Benchmark for CH9Cl2N5 (P21/c)

Volume
- calculated, r2SCAN+rVV10: 9.69 Å³/atom
- expt.: 9.72 Å³/atom (293 K, diffraction)